Computed values

When cubic double perovskite Sr₂MnWO₆ is calculated with MACE-MPA-0 (machine-learned potential), the cell volume per atom is 13.8 Å³/atom. Experiment gives Sr2MnWO6 (P21/c) a volume of 12.92 Å³/atom (diffraction). When AgSnBi (#216) is calculated with DFT (LDA), the cell volume per atom is 25.9 Å³/atom. When ordered HgS₀.₆Te₀.₄ (#160) is calculated with DFT-PBEsol, the cell volume per atom is 28.8 Å³/atom. When NbNi (#129) is calculated with AM05, the cell volume per atom is 14.1 Å³/atom. We ran r2SCAN+D3(BJ) on silicon diselenide (#140) and found that its cell volume per atom is 30.1 Å³/atom. Experimentally, SiSe2 (Ibam) has a volume of 28.28 Å³/atom (diffraction). When diyttrium carbide (#194) is calculated with PET-OMAD-S (machine-learned potential), the cell volume per atom is 22.6 Å³/atom. Measurements on Y2C (R-3m) find a volume of 22.71 Å³/atom (diffraction). We ran DFT (LDA) on γ-molybdenum monocarbide (#187) (+1% biaxial strain parallel to (101̄0)) and found that its cell volume per atom is 10.2 Å³/atom. We ran DFT-PBEsol on CuPt-type GaAs₀.₅Sb₀.₅ and found that its cell volume per atom is 25.6 Å³/atom. When ordered Ta₀.₅Nb₀.₅W₂ (#35) is calculated with MACE-MPA-0 (machine-learned potential), the cell volume per atom is 16.8 Å³/atom. When ordered Sn₀.₇₅Ge₀.₂₅O₂ (#115) (+2% biaxial strain parallel to (110)) is calculated with DFT-r2SCAN, the cell volume per atom is 13.0 Å³/atom. We ran DFT-PBEsol on zinc telluride (#156) and found that its cell volume per atom is 27.9 Å³/atom. As measured, ZnTe (F-43m) has a volume of 28.08 Å³/atom (diffraction). When ZrCuGa₅ (#123) is calculated with mBEEF, the cell volume per atom is 16.5 Å³/atom.